{"formula": "ordered Na0.5Li0.5Cl", "sg": "P4/mmm, tetragonal", "case": "biaxially strained by -4.5% in the (001) plane, cell otherwise fixed", "xc": "WC", "theoretical band-gap energy [eV]": 5.77}
{"formula": "ordered HfS1.5Te0.5", "sg": "Ima2, orthorhombic", "xc": "HSE06", "theoretical band-gap energy [eV]": 0.44}
{"formula": "strontium titanium trioxide", "sg": "I4/mcm, tetragonal", "case": "cell parameters taken from SrHfO3", "measured": "SrTiO3 (perovskite, I4/mcm): band gap = 3.25 eV (single crystal, 8 K, time-gated photoluminescence)", "xc": "PBEsol+U", "theoretical band-gap energy [eV]": 1.90}
{"formula": "PbCl2-type calcium difluoride", "measured": "CaF2 (Fm-3m): band gap = 11.8 eV", "xc": "PBE+D3(BJ)", "theoretical band-gap energy [eV]": 7.71}
{"formula": "SnHfGe2", "sg": "R3m, rhombohedral", "xc": "LAK", "theoretical band-gap energy [eV]": 0.33}
{"formula": "Al5BN6", "sg": "P3m1, trigonal", "xc": "r²SCAN+rVV10", "theoretical band-gap energy [eV]": 4.67}
{"formula": "ordered Si0.5Ge0.5O2", "sg": "Cmmm, orthorhombic", "case": "-1.5% axial strain in the [001] direction", "xc": "PBE", "theoretical band-gap energy [eV]": 2.86}
{"formula": "ordered Hf0.5Zr0.5Se2", "sg": "I-4m2, tetragonal", "case": "pressurized to 3 GPa", "xc": "HSE06", "theoretical band-gap energy [eV]": 0.20}